DFT results

RPBE predicts that orthorhombic Ba2OBr2 in Cmmm has a V/N of 33.0 Å3/atom.
PET-MAD-S 1.6 (machine-learned potential) predicts that tetragonal MoRe2O9 in P4/mmm (biaxially strained by -1.2% in the (001) plane) has a V/N of 13.0 Å3/atom.
r²SCAN+D4 gives wurtzite GaN in P63mc a V/N of 11.3 Å3/atom. In experiments on it, the volume is 11.52 Å³/atom (diffraction).
DFT (r2SCAN) gives beta-YPS (biaxially strained by -3% in the (100) plane) a V/N of 12.6 Å3/atom. In the lab, unstrained Y2Si2O7 (C2/m) shows a volume of 12.91 Å³/atom (100 K, diffraction).
GFN1-xTB (tight binding) predicts that trigonal Ga4In2As5Sb in P3m1 has a V/N of 25.6 Å3/atom.
PET-OMAD-S (machine-learned potential) predicts that BAl7N8 in Cm has a V/N of 9.9 Å3/atom.
DFT (PBE) predicts that ZrCrGe2 in Immm has a V/N of 16.1 Å3/atom.
DFT (LDA) predicts that rhombohedral elemental bismuth in R-3m has a V/N of 33.8 Å3/atom. In experiments on it, the volume is 35.38 Å³/atom (diffraction).
DFT (r2SCAN) gives orthorhombic Al6NiCu2Ru3 in Cmmm (-3.6% [010] uniaxial strain) a V/N of 12.7 Å3/atom.
PET-OMAD-S (machine-learned potential) gives orthorhombic Cd2AgCCl in Imma (Cm configuration) a V/N of 17.8 Å3/atom.
SevenNet-0 (machine-learned potential) predicts that monoclinic Al3InO6 in Cm has a V/N of 10.9 Å3/atom.
DFT (r2SCAN) gives body-centered cubic metallic silver a V/N of 17.5 Å3/atom. In experiments on Ag (Fm-3m), the volume is 16.87 Å³/atom (diffraction).
DFT (LDA) predicts that α-CsCl in Pm-3m has a V/N of 31.1 Å3/atom. Measurements on CsCl (Pm-3m) find a volume of 34.84 Å³/atom (diffraction).
MACE-MPA-0 (machine-learned potential) gives orthorhombic NbTa2Si6 in C222 a V/N of 14.5 Å3/atom.
PBE+U predicts that orthorhombic Cr5Sr2Ba3O15 in Cmmm has a V/N of 12.2 Å3/atom.
EAM (force field) gives tetragonal Pd2CoFe2 in I4mm a V/N of 12.7 Å3/atom.